TaNbO5 (Pm), +1% strain applied along the [001] axis | MACE-MPA-0 (machine-learned potential) | atomic volume 14.4 Å^3/atom
HfZrMn4 (P63mc), in the ferromagnetic phase | DFT-PBE (remark: doubtful) | atomic volume 14.2 Å^3/atom
bcc titanium | LAK | atomic volume 18.0 Å^3/atom; vs measured: volume = 17.68 Å³/atom (298 K, diffraction)
zinc-blende CdTe (F-43m), +2.4% uniaxial strain along [001] | PBE+D3(BJ) | atomic volume 35.3 Å^3/atom; vs measured: unstrained CdTe (F-43m): volume = 34.01 Å³/atom (diffraction)
RbLaCuO3 (Imm2), at 6 GPa | MACE-MPA-0 (machine-learned potential) | atomic volume 15.1 Å^3/atom
CaZnSeTe (R3m) | PET-OMat-S (machine-learned potential) | atomic volume 25.8 Å^3/atom
MoReSe4 (Cm) | r2SCAN+D3(BJ) | atomic volume 20.3 Å^3/atom
S (P3221) | DFT (r2SCAN) (remark: doubtful: it relaxed to a cell whose proportions differ from the given one's by over 8%) | atomic volume 27.3 Å^3/atom; vs measured: S (Fddd): volume = 25.32 Å³/atom (diffraction)
delta-tungsten mononitride, biaxial ε∥ = -0.75%, (0001) plane | AM05 | atomic volume 10.0 Å^3/atom; vs measured: unstrained WN (P-6m2): volume = 10.23 Å³/atom (diffraction)
NaMoO2 (R-3m), biaxial ε∥ = -0.75%, (11-20) plane | DFT-PBEsol | atomic volume 10.1 Å^3/atom
KCu4O3 (P4/mmm) | SCAN | atomic volume 13.3 Å^3/atom
zinc-blende MnN (F-43m), -2% biaxial strain in the (110) plane | DFT-PBE | atomic volume 9.6 Å^3/atom